Sr2GeTe2F2 (P-4m2) by PBEsol+SOC → volume 25 Å³/atom
triclinic antimony tribromide (SbBr3) (P-1) by HSE06+D3(BJ) → volume 34 Å³/atom [observed: SbBr3 (P212121): volume 34.39 Å³/atom (diffraction)]
Heusler TaNi2Al, (001) in-plane biaxial strain of -0.5% by PET-MAD-S 1.6 (machine-learned potential) → volume 13 Å³/atom
rhombohedral GeSi7C2 (R3m) by r2SCAN → volume 16 Å³/atom
orthorhombic RbAu2PSe4 (I222), pressure: 1.5 GPa by WC (remark: doubtful: it relaxed to a cell whose proportions differ from the given one's by over 8%) → volume 26 Å³/atom
monoclinic Sr2Ca2Cd2As2SbP (Cm) by HISS+SOC → volume 28 Å³/atom
monoclinic BaSrMg4As4 (C2/m) by PBEsol → volume 26 Å³/atom
orthorhombic Ni2Te (Cmcm), (010) in-plane biaxial strain of +0.5% by LDA → volume 16 Å³/atom